hybrid DFT (HSE06) predicts that (111)-oriented diamond with hydrogen surface termination has a surface electron affinity of -1.52 eV. r2SCAN+rVV10 gives Pd4Pb5 (R3m, #160) a formation energy from the elements of -0.22 eV per atom. DFT (r2SCAN) gives the AcB4O6N (010) surface (Pmn2_1, #31) a surface energy of 0.88 J/m². r2SCAN (Freysoldt) predicts that threefold F beside Ti in polar HfO2 at Δμ(O) = −2 eV has a first-electron thermal trap depth below the CBM of 2.10 eV, a lattice relaxation energy for the first electron of 0.876 eV and a binding energy E_b of 0.0635 eV. DFT (r2SCAN) predicts that Hg2SCl2 (I-42d, #122) has an atomic volume of 24.4 Å3/atom. DFT (r2SCAN) predicts that monoclinic ScOF (P21/c) has a bulk elastic modulus of 156 GPa. DFT (r2SCAN) gives LiCuNb2S4 (R-3m) an average surface energy γ_avg of the Wulff particle of 0.92 J/m², a Wulff area ratio A_{hkl}/A_total for the dominant form of 47 %, a flatness of the crystal's equilibrium form of 1.74 and a nanoparticle formation energy (size 5 nm) of -1.055 eV per atom. r2SCAN+rVV10 predicts that GaOCl (P4/nmm) has a formation energy from the elements of -1.75 eV per atom. hybrid DFT (HSE06) predicts that CdCl2 (R-3m) has a calculated lowest direct bandgap of 5.12 eV. Experimentally, it has a band gap of 6.4 eV (single crystal, near-normal-incidence reflectance). DFT (r2SCAN) predicts that MgMoO3 (C2/m, #12) has a shear elastic modulus of 61 GPa and a modulus of elasticity of 157 GPa. hybrid DFT (HSE06) predicts that LaAlF6 (R-3, #148) has a calculated band-gap energy of 9.09 eV. DFT (r2SCAN) gives FeCoAs (P-62m, #189) an atomic volume of 12.5 Å3/atom. DFT (r2SCAN) predicts that LaPt2Al2 (P4/nmm) has a D_calc of 9.93 g cm⁻³, a decomposition energy ΔE_d (compound minus competing phases) of 13 meV/atom, an atomization energy per atom of 5.69 eV per atom and a density of states at the Fermi level of 0.75 per eV per atom. r2SCAN+U gives CuCrO4 (Cmcm) a D_calc of 4.28 g cm⁻³. r2SCAN+D4 gives ThO(TeO3) (P2_1/c, #14) a magnetization M of 0.00 μB/atom. r2SCAN+rVV10 predicts that Ba4CuGaSi2 (Amm2, #38) has a formation energy from the elements of -0.39 eV per atom. DD-r2SCANH with spin-orbit coupling predicts that Sr3Al2O5Cl2 (I4/mmm, #139) has a DD-r²SCANH direct–fundamental gap difference E_g,dir − E_g of 0.79 eV. PBEsol gives BN: monolayer hexagonal BN with 3 Si added, structure e5ae1c an energy relative to the starting structure of -0.95 eV. r2SCAN+rVV10 gives LaPt3S4 (Pm-3n) a magnetization M of 0.00 μB/atom. r2SCAN+rVV10 gives Cs2TeF6 (P31c, #159) a calculated band-gap energy of 4.93 eV. DFT (r2SCAN) predicts that CaThSc2Si2 (P21/m) has a D_calc of 4.83 g cm⁻³, a decomposition energy ΔE_d (compound minus competing phases) of 65 meV/atom, an atomization energy per atom of 4.83 eV per atom and a density of states at the Fermi level of 0.60 per eV per atom. PBEsol gives Ru: the Ru(0001) surface with 1 C, 2 N and 2 H added, structure 117d50 an energy relative to the starting structure of -0.33 eV. DFT (r2SCAN) gives Ca3Zr2Ta2N8 (C2/m, #12) a D_calc of 6.35 g cm⁻³, a decomposition energy ΔE_d (compound minus competing phases) of 15 meV/atom and an atomization energy per atom of 6.37 eV per atom. DFT (PBE) gives BaAu (Pnma) a formation energy from the elements of -0.75 eV per atom.